Calculated properties

When Ga2S3 (Cc) is measured, the formation enthalpy is -516.3 kJ/mol (298 K). alpha′-Ga2S3 (Cc) was studied in DFT (r2SCAN), where its heat of formation equals -0.81 eV per atom.
Within DFT (r2SCAN), Nb3WIr2Pt6 (C2) is found to have a heat of formation of -0.60 eV per atom.
Within r2SCAN+D3, Sr6C (Pnma) is found to have a heat of formation of 0.12 eV per atom.
Sc2V2C3 (C2/m) was studied in DFT (r2SCAN), where its heat of formation equals -0.67 eV per atom.
Sb9Te (R-3m) was studied in r2SCAN+rVV10, where its heat of formation equals 0.00 eV per atom.
Experiment gives TeO2 (P43212) a formation enthalpy of -322.7 kJ/mol (298.15 K). TeO2 (I41/a) was studied in r2SCAN+rVV10, where its heat of formation equals -1.08 eV per atom.
Within DFT (r2SCAN), Tl2Nb4O11 (P21/m) is found to have a heat of formation of -2.55 eV per atom.
Fe4CoGa4 (I4/mmm) was studied in DFT (r2SCAN), where its heat of formation equals -0.04 eV per atom.
Within r2SCAN+U, NaCa5Cr4Si5O20(AsO4) (I-4c2) is found to have a heat of formation of -2.95 eV per atom.
Within r2SCAN+rVV10, CsNb3O6 (Cm) is found to have a heat of formation of -2.57 eV per atom.
Within hybrid DFT (HSE06), Ba16TiOsW6O40 (Cm) is found to have a heat of formation of -2.63 eV per atom.
Within DFT (r2SCAN), CsRbBa2Hf2Ta2O12 (Amm2) is found to have a heat of formation of -3.22 eV per atom.
Hf6Ag2Hg4N3 (C2/m) was studied in DFT (r2SCAN), where its heat of formation equals -0.81 eV per atom.
Within DFT (r2SCAN), Zn2BeWN4 (I-4) is found to have a heat of formation of -0.59 eV per atom.
BaGd12Cu3O23F (P1) was studied in hybrid DFT (HSE06), where its heat of formation equals -2.90 eV per atom.
InW2N3 (P-6m2) was studied in r2SCAN+rVV10, where its heat of formation equals -0.52 eV per atom.
Within HSEsol, CaCd15Ge15SiAs32 (P1) is found to have a heat of formation of -0.16 eV per atom.
RhB (Pnma) was studied in DFT (r2SCAN), where its heat of formation equals -0.36 eV per atom.
Within DFT (r2SCAN), NaCa3CoO6 (C2) is found to have a heat of formation of -2.10 eV per atom.
Ti4Sb2Se3S8 (P-1) was studied in r2SCAN+rVV10, where its heat of formation equals -1.11 eV per atom.
Zn6Sc5N9 (P-3m1) was studied in DFT (r2SCAN), where its heat of formation equals -1.10 eV per atom.
LaNb3O6 (P63/mcm) was studied in DFT (r2SCAN), where its heat of formation equals -2.99 eV per atom.
PtTiS4 (P-3m1) was studied in r2SCAN+rVV10, where its heat of formation equals -0.98 eV per atom.
Within DFT (r2SCAN), TaW2B3 (Cmcm) is found to have a heat of formation of -0.53 eV per atom.
Ni(VO)2(PO4)2 (P21/c) was studied in r2SCAN+U, where its heat of formation equals -2.37 eV per atom.
GaB6 (R-3m) was studied in DFT (r2SCAN), where its heat of formation equals 0.09 eV per atom.
Within DFT (r2SCAN), LiSr2Si3 (Fddd) is found to have a heat of formation of -0.51 eV per atom.
GeOsS (Pmn21) was studied in r2SCAN+rVV10, where its heat of formation equals -0.33 eV per atom.
CdCN2 (R-3m) was studied in DFT (r2SCAN), where its heat of formation equals -0.02 eV per atom.
Ni2Cu2Be3Si (Pn-3m) was studied in DFT (r2SCAN), where its heat of formation equals -0.27 eV per atom.
Measurements on KTaO3 (Pm-3m) find a formation enthalpy of -2.919 eV/atom (perovskite, powder, calorimetry). Within DFT (r2SCAN), KTaO3 (Pm-3m) is found to have a heat of formation of -2.94 eV per atom.
Be6PbGe5P12 (C2) was studied in DFT (r2SCAN), where its heat of formation equals -0.29 eV per atom.